First-principles data

At the PBEsol level, Au2HgSn (P-6m2, No. 187) shows a N(E) within ~0.4 eV of EF of 0.350 states/eV per atom. At the PBEsol+U level, Sr2GeSi2O8 (P4bm) shows a theoretical smallest valence-to-conduction band gap at the same k-point of 3.307 eV. According to r2SCAN, Ru4GeC3 (R3m, No. 160) has a N(E) within ~0.2 eV of EF of 0.656 states/eV per atom. At the rVV10 level, GeBi4Te7 (P-3m1) shows a theoretical band gap of 0.39 eV. In experiments on it, the band gap is 0.21 eV (powder, temperature dependence of resistivity in the intrinsic region). At the r2SCAN level, MgInAlO4 (Imma) (-0.75% biaxial strain in the (001) plane) shows a hole conductivity effective mass (directional harmonic mean) of 1.452 m0, an E_strained − E_unstrained of 0.943 meV/atom and an average in-plane normal stress (+ tensile, − compressive) of -1.671 GPa. At the PBE level, Ba3WSe6 (Fm-3m, No. 225) (remark: doubtful) shows a N(E) within ~0.2 eV of EF of 0.435 states/eV per atom. According to PET-OMAD-S (machine-learned potential), NaLiC2 (Imm2, No. 44) has a lowest zone-centre optic mode frequency (negative when imaginary) of 148.2 cm-1. According to PBE, Mg2ZrHfO6 (P4/mmm) has a formation enthalpy of -2.58 eV/atom. At the WC level, Zn4VN4 (P-43m, No. 215) shows a N(E) within ~0.2 eV of EF of 0.370 states/eV per atom, a DOS spin polarization near EF of 69.99 % and a highest spin moment of any atom of 0.823 μB. At the PW91 level, t-hafnium oxide (remark: doubtful: it includes the strain energy of another functional's geometry) shows a formation enthalpy of -3.45 eV/atom. Experiment gives HfO2 (phase not stated) a formation enthalpy of -1140 kJ/mol, or -3.93 eV/atom (293 K). At the GLLB-SC level, KInTe2 (I4/mcm) (+3% biaxial strain in the (110) plane) shows a me* of 0.37 m0. According to PBEsol, orthorhombic indium monosulfide (Pnnm, No. 58) has a polycrystalline shear modulus in the Voigt-Reuss-Hill approximation of 20.92 GPa, a polycrystalline Young's modulus (Hill) of 51.93 GPa, a Poisson's ratio (Hill) of 0.241, a polycrystalline longitudinal elastic wave velocity vl of 3.406 km/s, a shear sound speed (polycrystalline) of 1.989 km/s and a θD^el of 230.7 K. At the rVV10 level, WMo3Te8 (Imm2, No. 44) (+1.5% [001] uniaxial strain, lateral dimensions fixed) shows a hole conductivity effective mass (directional harmonic mean) of 1.368 m0, an E_strained − E_unstrained of 2.092 meV/atom and a σ (uniaxial, tension positive) of 1.655 GPa. According to TPSS, ZnB4Ge (Pmmm, No. 47) (remark: doubtful: it includes the strain energy of another functional's geometry) has a formation enthalpy of 0.40 eV/atom. According to RPBE, Cd3CoSe2S2 (Amm2) (spins ferromagnetic) has a magnetic moment of 0.38 μB/atom. At the PW91 level, Ga7AlAs8 (P3m1) (remark: doubtful: it includes the strain energy of another functional's geometry) shows a formation enthalpy of -0.35 eV/atom. According to PBE, BaSrIn2O5 (Cc) (+1.5% uniaxial strain along [100]) has a theoretical smallest valence-to-conduction band gap at the same k-point of 0.997 eV. At the r2SCAN level, MoPtSi (F-43m, No. 216) (remark: doubtful: it includes the strain energy of another functional's geometry) shows a formation enthalpy of 0.06 eV/atom. At the SevenNet-0 (machine-learned potential) level, In2GeSiO7 (Cm, No. 8) (+2% equibiaxial strain in (001)) shows an E_strained − E_unstrained of 5.122 meV/atom and an average in-plane normal stress (+ tensile, − compressive) of 3.162 GPa. At the GLLB-SC level, TaNbO5 (Pm) (-2.25% uniaxial strain along [100], other dimensions held) shows a theoretical smallest valence-to-conduction band gap at the same k-point of 4.446 eV. At the PBE level, Ga2AlSbAs2 (P3m1, No. 156) (remark: without LO-TO splitting) shows a highest-frequency Γ mode without LO–TO splitting of 353 cm-1. At the PBEsol level, MgHgSe2 (R3m, No. 160) (external pressure of 4.5 GPa) shows an average volume per atom of 25.5 Å^3/atom. According to PBEsol, cubic diamond (carbon) (-3% equibiaxial strain in (001)) has a me* of 0.39 m0. When unstrained C (diamond, Fd-3m) is measured, the electron mass is 0.386 m_e (single crystal, conductivity, time-resolved cyclotron resonance). According to PBEsol, LiNbO3-type zinc metagermanate (R3c, No. 161) (+2% equibiaxial strain in (0001)) has a hole conductivity effective mass (directional harmonic mean) of 3.479 m0, an E_strained − E_unstrained of 10.32 meV/atom and an average in-plane normal stress (+ tensile, − compressive) of 8.736 GPa. According to LDA, BiS2 (bismuth disulfide) (P-3m1, No. 164) (remark: doubtful: it includes the strain energy of another functional's geometry) has an energy per atom referenced to the C2/m structure of 219.0 meV/atom. According to PBEsol, Ge4S5Se2Te (Cm, No. 8) has a Ge-site bond length averaged over the 6 nearest neighbours of 2.522 Å. At the PBE level, HfZrSi4 (F222, No. 22) shows a formation enthalpy of -0.54 eV/atom. According to PBEsol, TeSe5 (P1) (-1% uniaxial strain along [001]) has a unit-cell edge length a of 4.086 Å, a unit-cell edge length b of 6.649 Å, a lattice parameter c of 6.600 Å, a volumetric mass density of 5.732 g/cm3, a mean nearest-neighbor separation of 2.488 Å and a shortest bond length from Se to its first coordination sphere of 2.447 Å. At the rev-vdW-DF2 level, SnSeTe (P3m1, No. 156) shows a formation enthalpy of -0.18 eV/atom. According to PBEsol, Mg3SnO (Pm-3m, No. 221) has a formation enthalpy of -1.12 eV/atom. According to PBE, LuNbO4 (lutetium niobate) (P-4m2, No. 115) has a theoretical smallest valence-to-conduction band gap at the same k-point of 1.996 eV. According to Tersoff (force field), 4H-germanium (+1.2% equibiaxial strain in (0001)) has an average volume per atom of 23.1 Å^3/atom. When unstrained Ge (Fd-3m) is measured, the volume is 22.63 Å³/atom (diffraction).